ZrP2O6Cl2 in P-3m1 / rev-vdW-DF2 / volume per atom: 16 A^3/atom
ZnCd4S4Se in P1 / PBEsol / volume per atom: 24 A^3/atom
monoclinic InLa4Sn3Zn4 in Pm, no. 6 / r2SCAN / volume per atom: 26 A^3/atom
MoNi7 in P-6m2 / PET-OMat-S (machine-learned potential) / volume per atom: 11 A^3/atom
monoclinic In4NP2Sb in Pm, no. 6 / PET-MAD-S 1.6 (machine-learned potential) / volume per atom: 25 A^3/atom
trigonal Cs2La2Se3Te in P3m1, no. 156 / r2SCAN / volume per atom: 38 A^3/atom
orthorhombic Ag2GeS3 in Cmc2_1, no. 36, -1.2% uniaxial strain along [010] / r2SCAN / volume per atom: 22 A^3/atom; vs expt.: unstrained Ag2GeS3 (Cmc21): volume 22.06 Å³/atom (diffraction)
triclinic NO2 in P-1, no. 2, at 1.5 GPa / rVV10 / volume per atom: 12 A^3/atom; vs expt.: NO2 (P21/c) at ambient pressure: volume 13.54 Å³/atom (228 K, diffraction)
AlB2-type B2Hf, +1% uniaxial strain along [0001] / PBEsol / volume per atom: 10 A^3/atom; vs expt.: unstrained B2Hf (P6/mmm): volume 9.90 Å³/atom (diffraction)
monoclinic Ba3HfSb6Zr2 in C2/m, no. 12 / PBEsol / volume per atom: 31 A^3/atom
NiAs-type IrSn, at 6 GPa / MACE-MPA-0 (machine-learned potential) / volume per atom: 19 A^3/atom; vs expt.: IrSn (P63/mmc) at ambient pressure: volume 19.05 Å³/atom (diffraction)
cubic Co2GaHf in Pm-3m, no. 221 / LDA (remark: doubtful) / volume per atom: 13 A^3/atom
orthorhombic Mg4S7Sn3 in Imm2, no. 44, at 1.5 GPa / PBEsol / volume per atom: 20 A^3/atom
rhombohedral As4Ga4In3Sb3 in R3m, no. 160 / PBEsol / volume per atom: 28 A^3/atom
trigonal Pd3Pt2Si4 in P3m1, no. 156 / r2SCAN+D3(BJ)-ATM+SOC / volume per atom: 16 A^3/atom
orthorhombic As4LaY3 in Cmmm, no. 65 / PET-OMat-S (machine-learned potential) / volume per atom: 26 A^3/atom
rhombohedral Sb2Sc2Se3Te3 in R3m, no. 160, -1% biaxial strain in the (0001) plane / HSE06+D3 / volume per atom: 27 A^3/atom
monoclinic AgCuO3Sb in Pc, no. 7, at 2.5 GPa / r2SCAN / volume per atom: 13 A^3/atom
tetragonal Cu4Hf3Ta in P4/mmm, no. 123 / r2SCAN / volume per atom: 16 A^3/atom
Hf2SnS4Se2 in P-3m1 / r2SCAN+D3(BJ) / volume per atom: 24 A^3/atom
tetragonal Al2InPo4Tl in P4/mcc, no. 124 / PBEsol / volume per atom: 31 A^3/atom
tetragonal Al3Co4Ta in P4/mmm, no. 123 / PBEsol / volume per atom: 12 A^3/atom
Zn2SiO4-V in Imma, -3% biaxial strain in the (001) plane / PBEsol / volume per atom: 10 A^3/atom; vs expt.: unstrained Zn2SiO4 (Imma): volume 9.90 Å³/atom (diffraction)
monoclinic C3H3BrN2Se3 in P2_1/m, no. 11 / r2SCAN+rVV10 / volume per atom: 17 A^3/atom